SrPSe3 [P21/c], +1.5% biaxial strain in the (001) plane; HSE06@PBE; theoretical band gap: 3.01 eV
chalcopyrite CuGaSe2, -1% axial strain in the [001] direction; GLLB-SC; theoretical band gap: 1.04 eV; vs experiment: unstrained CuGaSe2 (chalcopyrite, I-42d): band gap = 1.65 eV
Bi2 Ca1 Mg2 [P-3m1], +1.5% axial strain in the [0001] direction; HSE06@PBE; theoretical band gap: 1.18 eV
Ge1 O6 Si2 [C222], at p = 6 GPa; HSE06; theoretical band gap: 6.75 eV
B1 N1 [P-6m2]; LDA (VWN); theoretical band gap: 4.16 eV; vs experiment: optical gap = 6.04 eV (deep-UV cryogenic micro-photoluminescence of the exciton)
B3 AlP; PBE; theoretical band gap: 1.63 eV; vs experiment: band gap = 2.5 eV (sphalerite, 298 K)
Co1 Nb1 Rh1 Ru1 [Pmmm]; LDA; theoretical band gap: 0.00 eV
HfCo6Ge4Si2 [P-6m2]; LDA (VWN); theoretical band gap: 0.00 eV
Al6 O12 Sr1 Zr1 [C2], biaxial ε_∥ = -1%, (100) plane; HSE06@PBE; theoretical band gap: 5.45 eV
B2 FeAl, biaxial ε_∥ = +0.8%, (001) plane; PBE; theoretical band gap: 0.00 eV; vs experiment: unstrained FeAl (Pm-3m): band gap = 0 eV (metallic, no gap)
Li3N [P6/mmm], +1% uniaxial strain along [0001], other dimensions held; GW (G0W0@PBEsol) (remark: doubtful: the differences between the cells may be largely numerical noise or rounding); theoretical band gap: 1.81 eV; vs experiment: unstrained Li3N (P6/mmm): band gap = 2.2 eV (300 K)
WMoS3Se [P3m1], -3.6% uniaxial strain along [0001]; PBE; theoretical band gap: 0.44 eV
O3 Y2 [R-3c], biaxial ε_∥ = -2.4%, (11-20) plane; PBE0@PBE; theoretical band gap: 6.77 eV; vs experiment: unstrained O3 Y2 (cubic, Ia-3): band gap = 5.6 eV
ordered Ga0.5Al0.5N [P3m1], lattice parameters set to InAlN2 values; LAK; theoretical band gap: 2.27 eV
Ca2In2O5 [C2/c]; HSE06; theoretical band gap: 2.50 eV
rutile GeO2 [P42/mnm]; PBE; theoretical band gap: 0.56 eV; vs experiment: optical gap = 5.35 eV (rutile, direct-allowed transition)